First-principles data

Formula; Space group; System; measured; Theory; Remark; Result
BaAgCu2; R-3m; -; -; DFT-HSE06; -; "C13 16.99 GPa; C33 64.32 GPa; C44 10.74 GPa; Voigt-Reuss-Hill Poisson ratio ν_VRH 0.338; aggregate compressional wave velocity VP 3.164 km/s; vt (polycrystal) 1.567 km/s"
CSe2; P42/mnm; -; -; rev-vdW-DF2; -; mean atomic volume 30.5 A^3/atom
copper cadmium germanium sulfide; No. 40; -; Cu2CdGeS4 (Pmn21): volume 19.85 Å³/atom (diffraction); DFT-PBEsol; -; mean atomic volume 19.6 A^3/atom
Ge2NbO8Zr; No. 111; -; -; DFT (LDA); -; electronic DOS in a window of about ±0.4 eV centered on the Fermi energy 0.155 states/eV per atom
cobalt palladium carbide CoPd5C2; No. 5; -; -; DFT-r2SCAN; -; electronic DOS in a window of about ±0.2 eV centered on the Fermi energy 0.496 states/eV per atom
manganese iron gallium oxide Mn6FeGaO2; No. 225; -; -; PET-OMat-S (machine-learned potential); -; compression modulus 66 GPa
C12H12N2Te2; No. 2; at 1.5 GPa; -; r2SCAN+D3(BJ)-ATM; -; average electron effective mass 1.03 m_e
Mg4ZnSeTe4; Cm; +1.5% biaxial strain in the (001) plane; -; DFT-PBEsol; -; "strain energy 2.127 meV/atom; mean in-plane stress σ∥ (positive = tensile) 0.748 GPa"
As2F2FeO8V; No. 2; -; -; GAM; -; maximum local spin moment 4.084 Bohr magnetons
C2LiO6V; No. 148; -; -; rMS-RPBEl; doubtful: it includes the strain energy of another functional's geometry; E_form -1.65 eV per atom
As2F12Zn; No. 2; at 6 GPa; -; rev-vdW-DF2; -; computed direct band gap 3.979 eV
MoAl5; R32; -; -; TM; -; E_form -0.24 eV per atom
BIn4PSb4; No. 160; -; -; DFT (LDA); -; electronic DOS in a window of about ±0.2 eV centered on the Fermi energy 0.146 states/eV per atom
Na3SiTe3; No. 12; -; -; DFT-PBEsol; -; "one-third of the trace of the high-frequency dielectric tensor 6.625; zero-frequency electronic refractive index (directional average) 2.574; minimum optical phonon frequency ω_min at the Γ point (imaginary modes negative) -25.35 cm^-1"
C10H4N2S2; No. 2; at 4 GPa; -; r2SCAN+D3(BJ); -; computed band gap 1.39 eV
C7H7NO2Se4; No. 14; on the lattice of C7H7NO2S4; -; revM06; -; computed direct band gap 3.912 eV
ordered Zn0.375Cd0.625Se0.5Te0.5; No. 8; -; -; Stillinger-Weber (force field); -; mean atomic volume 28.6 A^3/atom
tantalum platinum silicide TaPtSi; No. 62; -0.75% biaxial strain in the (001) plane; -; DFT-PBEsol; -; mean atomic volume 14.8 A^3/atom
AlIn5P4Sb2; No. 6; -; -; PET-OMAD-S (machine-learned potential); -; Debye temperature from elastic constants 250.1 K
intermetallic Ba4NiAu; No. 12; -; -; DFT-HSE06; -; E_form -0.23 eV per atom
GaAl7N2As6; Pm; -; -; DFT (LDA); -; electronic DOS in a window of about ±0.4 eV centered on the Fermi energy 0.104 states/eV per atom
AsGaIn2P2; No. 71; at 5 GPa; -; DFT-PBEsol; -; "optical reflectivity at a wavelength of 589 nm 56.67 %; real refractive index (589 nm) 5.256; real refractive index (193 nm) 1.139; 193 nm extinction coefficient 2.388"
intermetallic Mn5Pt; No. 189; -; -; DFT-r2SCAN; -; "C33 573.3 GPa; C44 148.4 GPa; Voigt-Reuss-Hill Poisson ratio ν_VRH 0.312; aggregate compressional wave velocity VP 6.462 km/s; vt (polycrystal) 3.377 km/s; Debye temperature from elastic constants 502.6 K"
Cl2NbSe2; -; two-dimensional (2D) nanosheet; -; DFT (LDA); -; valence band maximum below the vacuum level 5.48 eV
Cl4FK2V; No. 123; -; -; DFT-r2SCAN; -; net spin moment 0.25 μ_B/atom
GeMgNa2S4; No. 121; -; -; DFT-HSE06; -; mean atomic volume 20.8 A^3/atom
ordered Ga0.625Al0.375Se0.625S0.375; No. 156; -; -; HSE06+D3; -; computed band gap 1.91 eV
intermetallic TaPd; No. 129; -; -; HISS; -; computed band gap 0.00 eV
ordered Ca0.2Sr0.8O; No. 12; -; -; DFT-r2SCAN; -; "mass density 4.708 g/cm3; ⟨dNN⟩ 2.510 Å; unit-cell edge length a 11.97 Å; unit-cell edge length b 3.604 Å; length of lattice vector c 8.843 Å; ∠(a, c) of the conventional cell 119.5 °"
ordered In0.2Ga0.8P0.4As0.6; No. 44; -3% uniaxial strain along [010]; -; DFT-r2SCAN; -; mean atomic volume 22.3 A^3/atom
ruthenium palladium nickel silicide RuPd2NiSi4; No. 6; -; -; vdW-DF3-opt1; -; electronic DOS in a window of about ±0.2 eV centered on the Fermi energy 0.244 states/eV per atom
intermetallic LiVOsSn; No. 216; on the lattice of LiNbOsSn; -; DFT-HSE06; -; computed direct band gap 1.316 eV